DFT results

With SevenNet-l3i5 (machine-learned potential), we obtain for CrMn2GaN [P4/mmm] (P4/mmm order with 33% unlike pairs) a mean atomic volume of 10.8 Å³/atom.

With DFT (PBE), we obtain for MoWO5 [I4mm, no. 107] a mean atomic volume of 17.8 Å³/atom.

With PBE+U, we obtain for Li2CoFeF7 [Imma, no. 74] a mean atomic volume of 12.2 Å³/atom.

With DFT (PBEsol), we obtain for ordered Sn0.125Ge0.625Si0.25 [P3m1, no. 156] (P3m1 atomic arrangement with 30% mixed pairs) a mean atomic volume of 23.5 Å³/atom.

Calculations on Ge5SSe2Te2 [P1, no. 1] with SevenNet-l3i5 (machine-learned potential) yield a mean atomic volume of 25.6 Å³/atom.

With PET-OMat-S (machine-learned potential), we obtain for ZrHfO4 [P-4m2] (+3.6% uniaxial strain along [110]) a mean atomic volume of 11.7 Å³/atom.

With PET-OMat-S (machine-learned potential), we obtain for CuGa4 [Im-3m, no. 229] a mean atomic volume of 18.9 Å³/atom.

With r2SCAN meta-GGA, we obtain for TiV4Si3 [I4/mcm] a mean atomic volume of 13.2 Å³/atom.

With PET-MAD-S 1.6 (machine-learned potential), we obtain for SnGe4Se2Te3 [Cm, no. 8] a mean atomic volume of 27.4 Å³/atom.

With DFT (PBE), we obtain for Zr2Si3C2Ge3 [R3m, no. 160] a mean atomic volume of 17.7 Å³/atom.

With r2SCAN+D3(BJ), we obtain for W4Se3Te5 [Pm] (+1.5% biaxial strain in the (001) plane) a mean atomic volume of 24.5 Å³/atom.

Calculations on Ti3NbAl2C2 [P-3m1] (P-3m1 order with 0% unlike pairs) with SevenNet-l3i5 (machine-learned potential) yield a mean atomic volume of 14.2 Å³/atom.

With rigid-ion Morse (force field), we obtain for SnGeO4 [I41md] (+1.5% biaxial strain in the (001) plane) a mean atomic volume of 10.9 Å³/atom.

Calculations on Ti3Nb2VN6 [Amm2, no. 38] with PET-OMat-S (machine-learned potential) yield a mean atomic volume of 9.9 Å³/atom.

When Pt5Ga3 (Cmmm) is measured, the volume is 14.74 Å³/atom (diffraction). Calculations on Pt5Ga3 [Cmmm, no. 65] with DFT (PBE) yield a mean atomic volume of 15.3 Å³/atom.

With DFT (PBEsol), we obtain for Zr3Mo2Si3 [P63/mcm, no. 193] a mean atomic volume of 16.6 Å³/atom.

Calculations on ordered Mo0.25W0.75S2 [Pmm2, no. 25] with PBE+D3(BJ) yield a mean atomic volume of 17.4 Å³/atom.

Calculations on Ga3InP3Sb [Pmm2, no. 25] with GFN1-xTB (tight binding) yield a mean atomic volume of 24.6 Å³/atom.

When NiAl (Pm-3m) at ambient pressure is measured, the volume is 11.96 Å³/atom (diffraction). With DFT (PBEsol), we obtain for B2 nickel monoaluminide (pressure: 8 GPa) a mean atomic volume of 11.2 Å³/atom.

Calculations on B8 barium oxide with DFT (PBE) yield a mean atomic volume of 20.9 Å³/atom.

Calculations on Cd2Zn3SeTe4 [R3m] (at 1 GPa) with Stillinger-Weber (force field) yield a mean atomic volume of 28.7 Å³/atom.

Calculations on TiW3 [C2/m] with EAM (force field) yield a mean atomic volume of 16.3 Å³/atom.

With DFT (PBE), we obtain for Hf2ZrMoC4 [C2/m, no. 12] a mean atomic volume of 12.0 Å³/atom.

Calculations on SnGeSi2O8 [P1, no. 1] with rigid-ion Morse (force field) yield a mean atomic volume of 16.6 Å³/atom.